Computed values

Q: What does MEAM (force field) give for Fe2MnNi9 (P-3m1, trigonal) (+4.5% biaxial strain parallel to (0001))?
A: The volume is 11.9 Å³/atom.

Q: What does PBE give for fluorite-type SrCl2 (Fm-3m) (started as Pbcn) (remark: doubtful: it includes the strain energy of another functional's geometry)?
A: The formation energy is -2.54 eV/atom.
Measurements on it find a formation enthalpy of -2.86 eV/atom (standard enthalpy, from Born-Haber cycle data).

Q: What does GFN1-xTB (tight binding) give for C5Ge5Si6 (Cm, monoclinic) (external pressure of 12 GPa)?
A: The density of states within about 0.4 eV of the Fermi level is 0.206 states/eV per atom.

Q: What does MACE-MPA-0 (machine-learned potential) give for Bi3Ni4Sb (P-3m1, trigonal) (P-3m1-ordered, unlike-pair fraction 50%)?
A: The volume is 19.4 Å³/atom.

Q: What does PET-OMat-S (machine-learned potential) give for BeSeTeZn (P3m1, trigonal) (-0.75% biaxial strain parallel to (0001))?
A: The energy relative to the unstrained cell is 1.050 meV/atom and the mean in-plane stress, positive in tension is -0.975 GPa.

Task: estimate the HSE06@PBE result for 10H-zinc sulfide (P63mc, hexagonal) (+1.6% biaxial strain parallel to (0001)).
Answer: calculated band gap 3.13 eV
Measurements on unstrained ZnS (sphalerite, F-43m) find a band gap of 3.54 eV (298 K).

Q: What does r²SCAN give for Bi3SbSe3Te3 (Cm, monoclinic) (+1% biaxial strain parallel to (001))?
A: The volume is 33.2 Å³/atom.

Q: What does SevenNet-0 (machine-learned potential) give for a two-dimensional crystal of GeS (germanium monosulfide) (strained +1% along both in-plane axes)?
A: The energy relative to the unstrained cell is 1.001 meV/atom and the mean in-plane stress, positive in tension is 0.390 N/m.

Q: What does LDA give for C3TaTiW (P3m1, trigonal) (-0.5% biaxial strain parallel to (0001))?
A: The density of states within about 0.2 eV of the Fermi level is 0.344 states/eV per atom.

Task: estimate the PBEsol result for GeSiO4 (P-421m) (+1% uniaxial strain along [001]).
Answer: static dielectric constant 12.4

Task: estimate the PBEsol+D3 result for CaSrTe2 (P4/mmm, tetragonal).
Answer: hole mass (harmonic mean over directions) 0.298 m_e, shear modulus (Hill average) 27.34 GPa, Young's modulus (Hill average) 68.31 GPa, elastic constant C11 77.94 GPa and elastic constant C12 44.12 GPa

Q: What does PBE+U give for Cs5Fe2MnO6 (I-42d, tetragonal)?
A: The formation energy is -1.54 eV/atom.

Q: What does SCAN give for Cu3Ni3Sn2 (Pmm2, orthorhombic) (external pressure of 6 GPa)?
A: The density of states within about 0.2 eV of the Fermi level is 0.496 states/eV per atom.

Task: estimate the GFN1-xTB (tight binding) result for In2PAs (P-4m2) (-0.8% biaxial strain in the (110) plane).
Answer: volume 27.1 Å³/atom

Task: estimate the PBEsol result for ZrSiO4 (zirconium silicate) (P2, monoclinic).
Answer: bulk modulus 38 GPa
Experiment gives ZrSiO4 (zircon, I41/amd) a bulk modulus of 233.3 GPa (293 K, resonant ultrasound spectroscopy).

Q: What does PET-OMAD-S (machine-learned potential) give for Hg3S2Se (P3m1, trigonal) (remark: without LO-TO splitting)?
A: The highest zone-center phonon is 269 cm-1.

Q: What does MACE-MPA-0 (machine-learned potential) give for TiWCu2 (P4/mmm)?
A: The formation energy is 0.15 eV/atom.

Q: What does PBEsol give for B2CrFe (Pmc21, orthorhombic)?
A: The lattice constant a is 2.911 Å, the lattice constant b is 4.078 Å, the lattice constant c is 5.436 Å, the density is 6.663 g/cm³ and the mean distance to the nearest neighbour is 1.953 Å.

Q: What does B3LYP give for zinc-blende cadmium telluride (-1% biaxial strain parallel to (111))?
A: The calculated band gap is 1.68 eV.
Experiment gives unstrained CdTe (cubic, F-43m) a band gap of 1.44 eV (direct).

Task: estimate the PBEsol result for O6Sc2SnSr (R32, rhombohedral).
Answer: formation energy -2.77 eV/atom

Task: estimate the HSE06@PBE result for AlAs4Ga3 (Pm, monoclinic) (+1% biaxial strain parallel to (001)).
Answer: calculated band gap 1.36 eV
In the lab, Ga0.75Al0.25As (alloy, F-43m) shows a band gap of 1.81 eV (film, 300 K, direct, reflectivity).

Task: estimate the LDA result for BaCa2Sb2 (P-3m1, trigonal).
Answer: elastic constant C13 24.93 GPa, elastic constant C33 43.10 GPa and elastic constant C44 26.38 GPa

Q: What does SevenNet-l3i5 (machine-learned potential) give for Cd2Cu2HgMgO6 (Cm, monoclinic) (remark: without LO-TO splitting)?
A: The highest zone-center phonon is 484 cm-1.

Task: estimate the PBEsol result for AgMo (Cmmm, orthorhombic) (uniaxially strained by +1.5% along [100]).
Answer: lattice constant a 3.403 Å, lattice constant b 4.027 Å, lattice constant c 4.605 Å, density 10.73 g/cm³, mean distance to the nearest neighbour 2.636 Å and shortest distance from Ag to its first shell of neighbours 2.636 Å